Crystal; Symmetry; System; Functional; Remark; Result; measured
CaF4Sr; R-3m, rhombohedral; (11-20)-oriented surface, film thickness 4.0 Å; DFT (PBEsol); -; electron affinity 1.18 eV; -
HfN2Zr; P-6m2, hexagonal; sodium at the hafnium position, dopant: Na, 25%; DFT-LDA; doubtful: the average over energy may be far from the value at the Fermi level itself, and can even change the other way; density of states within about 0.4 eV of the Fermi level 0.299 states/eV per atom; -
FeB-type titanium monosilicide; -; -; DFT (PBE); -; "lattice constant a 6.537 Å; lattice constant b 3.646 Å; lattice constant c 5.009 Å"; a = 6.55, b = 3.64, c = 4.99 Å (published cell of synthetic TiSi, on the paper's own axes)
Sn3GeSi2N8; Pm; neutral N vacancy (site 8 of 8), 28-atom cell, from the pure elements; DFT (PBEsol); -; formation energy 1.00 eV; -
Al5GaP3Sb3; P1, triclinic; neutral gallium on the phosphorus site (next to 2 Al and 2 Ga), relative to the pure elements, supercell of 24 atoms; PET-MAD-S 1.6 (machine-learned potential); -; formation energy 2.07 eV; -
InAlO3; R3m; -; DFT (PBE); -; volume 11.2 Å³ per atom; -
MgSiP2; R-3m; -; DFT-LDA; -; "density of states within about 0.2 eV of the Fermi level 0.397 states/eV per atom; mean Fermi velocity 5.655 10⁵ m/s"; -
LiCuS; P63/mmc; -; r2SCAN+D3(BJ); -; formation energy -0.85 eV per atom; -
WRuO4; P-421m; neutral O vacancy (next to 1 Ru and 2 W), 24-atom cell, from the pure elements; DFT (PBEsol); -; formation energy 4.68 eV; -
CdPbSe2SnTe; Cm, monoclinic; -; PET-OMat-S (machine-learned potential); -; "transverse speed of sound in a polycrystal 1.059 km/s; elastic Debye temperature 113.6 K"; -
Bi3SbSeTe5; -; neutral selenium on the bismuth site (site 1 of 3) in a sheet, 20-atom host supercell; PBEsol+D3(BJ); -; "theoretical widest gap near the Fermi level 0.468 eV; theoretical gap between filled and empty levels 0.000 eV"; -
W2GeSi3; Cmmm; (010) surface, 11.9 Å film; DFT-LDA; -; work function 4.53 eV; -
Hg2Sr3; P4/mbm, tetragonal; neutral vacancy on the strontium sublattice (6-fold site), 30-atom cell, Sr-rich growth conditions; r2SCAN meta-GGA; doubtful: it includes the strain energy of another functional's geometry; formation energy 1.71 eV; -
HfSe8Ti2Zr; P2/m, monoclinic; -; DFT-LDA; -; density of states within about 0.4 eV of the Fermi level 0.255 states/eV per atom; -
GeSiSn; P3m1, trigonal; neutral interstitial oxygen atom, 24-atom host supercell; r2SCAN+D3(BJ); doubtful; density of states within about 0.4 eV of the Fermi level 0.038 states/eV per atom; -
CsRbSnI6; F-43m; -; HSE06 hybrid DFT; -; theoretical band gap 0.66 eV; -